Computed values

crystal & space group & system & observed & method & remark & highest zone-center phonon [cm-1] \\
\hline
Ge2S2SeTe & P3m1 & on the lattice of Sn2S2SeTe & - & rVV10 & without LO-TO splitting & 267 \\
Ir₅Si (iridium silicide) & Cmmm & - & - & r2SCAN meta-GGA & without LO-TO splitting & 250 \\
Pd₃Ni₃Ge₂Si & P6̄2m & - & - & MACE-MPA-0 (machine-learned potential) & without LO-TO splitting & 361 \\
CaZnPtGe₂ (calcium zinc platinum germanide) & I4̄m2 & - & - & PET-OMAD-S (machine-learned potential) & without LO-TO splitting & 247 \\
BeZn₃S₂Se₂ & Amm2 & - & - & PET-OMAD-S (machine-learned potential) & without LO-TO splitting & 486 \\
BaSrCaFeO₅ & Imm2 & external pressure of 2 GPa & - & DFT (PBEsol) & without LO-TO splitting & 588 \\
intermetallic MgAu₂Al & Cm & - & - & PET-OMAD-S (machine-learned potential) & without LO-TO splitting & 310 \\
intermetallic NiCu₃Al₂ & P3̄m1 & - & - & r2SCAN meta-GGA & without LO-TO splitting & 319 \\
Cd4SeTe3 & Pm & -1.5% biaxial strain in the (001) plane & - & HSE06 hybrid DFT & without LO-TO splitting & 175 \\
Fr₂CuCl₅ (francium copper chloride) & P4/mmm & - & - & DFT (PBEsol) & without LO-TO splitting & 302 \\
ScAlO3 & P21/m & +3% biaxial strain in the (100) plane & - & r2SCAN+D3(BJ)-ATM & without LO-TO splitting & 796 \\
Ca2LaNbO6 & C2/m & - & - & DFT (PBEsol) & without LO-TO splitting & 743 \\
Cs₂RbMg₃H₉ (cesium rubidium magnesium hydride) & R3̄m & - & - & MACE-MPA-0 (machine-learned potential) & without LO-TO splitting & 1249 \\
GaAlP2 & R3m & -0.75% biaxial strain in the (0001) plane & - & DFT (PBEsol) & without LO-TO splitting & 446 \\
intermetallic HfTiRu₂ & Fm3̄m & - & - & SevenNet-0 (machine-learned potential) & without LO-TO splitting & 171 \\
Sn₂PdTeS₄Se & P1 & - & - & r2SCAN+D3(BJ) & without LO-TO splitting & 314 \\
NaAg₄Cl₅ (sodium silver chloride) & I4/mmm & ε = +1.5% along [001], all other strain components zero & - & DFT (PBEsol) & without LO-TO splitting & 203 \\
intermetallic VZn₃ & P6₃/mmc & - & - & DFT (PBEsol) & without LO-TO splitting & 288 \\
Hg₃Zn₂Te₅ (mercury zinc telluride) & I4̄m2 & under uniaxial strain of -1.2% in the [001] direction & - & BEEF-vdW & doubtful: the differences between the cells may be largely numerical noise or rounding; without LO-TO splitting & 171 \\
Ca₂Os₂Ge₂C & C2/m & with the lattice vectors of Ca₂Fe₂Ge₂C & - & r2SCAN meta-GGA & without LO-TO splitting & 1002 \\
Hg3GeS4 & P1 & - & - & r2SCAN+D3(BJ) & without LO-TO splitting & 398 \\
ZrRuSe (zirconium ruthenium selenide) & F4̄3m & - & - & r2SCAN meta-GGA & without LO-TO splitting & 216 \\
CsTlSiCl₅Br & Imm2 & - & - & DFT (PBEsol) & without LO-TO splitting & 414 \\
Sr₂HfS₄ (strontium hafnium sulfide) & Pbam & - & - & r2SCAN meta-GGA & without LO-TO splitting & 337 \\
Ge₅C & P6̄m2 & with the lattice vectors of Si₅C & - & DFT (PBEsol) & without LO-TO splitting & 692 \\
BaZrAs₂O₈ & P3̄ & - & - & SevenNet-0 (machine-learned potential) & without LO-TO splitting & 910 \\
intermetallic MgPd₂Al & Fm3̄m & - & - & r2SCAN meta-GGA & without LO-TO splitting & 306 \\
Al₂O₃ (aluminum(III) oxide) & P6₃/mmc & - & Al2O3 (corundum, R-3c): highest zone-centre phonon 751 cm⁻¹ (ceramic, Raman backscattering) & r2SCAN meta-GGA & without LO-TO splitting & 858 \\
Pb₅Se₄Te & R3m & - & - & r2SCAN meta-GGA & without LO-TO splitting & 172 \\
CaAlSiN3 & P21 & - & - & r2SCAN meta-GGA & without LO-TO splitting & 914 \\
BaIn₂Te₄ (barium indium telluride) & P4/nbm & - & - & DFT (PBEsol) & without LO-TO splitting & 189 \\
AgH (silver monohydride) & P6₃/mmc & - & - & r2SCAN meta-GGA & without LO-TO splitting & 1005 \\